DFT results

MgZr₂ScRu₂ (I4mm) by PET-OMAD-S (machine-learned potential) -> E_form -0.40 eV/atom
carbon dioxide-I by HSEsol -> me* 0.71 m0
ordered In₀.₄Ga₀.₆P (Imm2), biaxial ε∥ = +0.8%, (100) plane by PBEsol -> hole conductivity effective mass (directional harmonic mean) 0.189 m0, strain energy Es 1.416 meV atom⁻¹, ⟨σ∥⟩ (tension positive) 1.274 GPa
La4Co4AlGa (C2), on the lattice of La4Ru4AlGa by r2SCAN -> N(E) within ~0.2 eV of EF 0.800 states/eV per atom
Sn3PtS6Se2 (C2/m) by rev-vdW-DF2 -> volume 22.5 A^3/atom
CsTlRuF₆ (F-43m) by TM -> N(E) within ~0.2 eV of EF 0.904 states/eV per atom, spin polarisation in the vicinity of the Fermi level -100 %, maximum local spin moment 1.501 Bohr magnetons
ordered Ba₀.₈Ca₀.₂Te (R-3m) by PBEsol -> volume 39.6 A^3/atom
SnGe5N8 (F-43m), on the lattice of SnSi5N8 by HSE06 -> computed minimum vertical band gap 4.303 eV, hole conductivity effective mass (directional harmonic mean) 0.839 m0, Hill-averaged shear modulus GH 176.1 GPa, Hill-averaged Young's modulus 466.7 GPa, elastic stiffness coefficient c11 581.5 GPa, elastic stiffness coefficient c12 374.8 GPa
Co2FeGa (Fm-3m) by LDA -> elastic stiffness coefficient c12 202.6 GPa, elastic stiffness coefficient c44 152.6 GPa, maximum local spin moment 2.661 Bohr magnetons, polycrystalline Poisson's ratio ν (Hill average) 0.318, vL (polycrystal) 6.253 km s⁻¹, transverse sound velocity vt of the polycrystalline aggregate 3.228 km s⁻¹
Ti7In4 (R-3m) by LDA (remark: doubtful) -> net spin moment 0.00 μB per atom
silver aluminum disulfide (AgAlS₂) (P3m1), uniaxial strain ε = -0.5% along [11-20] by WC -> volume 18.2 A^3/atom [measured: unstrained AgAlS2 (P3m1): volume = 18.14 Å³/atom (diffraction)]
AsS₂ (C2) by r2SCAN+D3(BJ) -> E_form -0.19 eV/atom
Mo₂GaC MAX phase (P6₃/mmc) by PET-OMAD-S (machine-learned potential) -> E_form -0.19 eV/atom
lanthanum fluoride selenide (LaSeF) (P6₃/mmc), biaxial ε∥ = +2%, (0001) plane by PBEsol (remark: without LO-TO splitting) -> highest phonon wavenumber at q = 0 (without LO–TO splitting) 271 cm-1
ordered In₀.₁₂₅Al₀.₈₇₅As₀.₈₇₅P₀.₁₂₅ (Cm), under 4 GPa pressure by r2SCAN -> hole conductivity effective mass (directional harmonic mean) 0.318 m0
Au₂N₂C₂SO (Pm) by rev-vdW-DF2 -> volume 17.8 A^3/atom